Calculated properties

- Mn(SH)Br [No. 156]: r²SCAN+rVV10 calculated density 3.54 g/cm^3, atomisation energy per atom 3.37 eV/atom
- Fe3CoB3 [No. 62]: r²SCAN calculated E_gap 0.00 eV
- Ba3YWAs5 [No. 2]: r²SCAN ΔEf -1.15 eV/atom
- AlPO4 [Imma]: r²SCAN mean atomic volume 9.0 Å3/atom [experimental value: AlPO4 (P3121): volume 12.86 Å³/atom (diffraction)]
- SrGe2VO6 [No. 15]: r²SCAN+U site magnetic moment (max.) 2.25 μ_B, saturation magnetisation μ_0M_s 0.00 T, E(lowest non-FM order) − E(FM) -31 meV per magnetic atom
- ZnGa2As2 [No. 164]: r²SCAN+rVV10 magnetic moment 0.00 μB/atom
- NaCuNi3O8 [No. 194]: r²SCAN+U bulk elastic modulus 67 GPa
- BaCr5Fe3 [No. 129]: r²SCAN (remark: the magnetic order is undecided) site magnetic moment (max.) 3.33 μ_B, saturation magnetisation μ_0M_s 0.24 T, abs(P(EF)) 15 %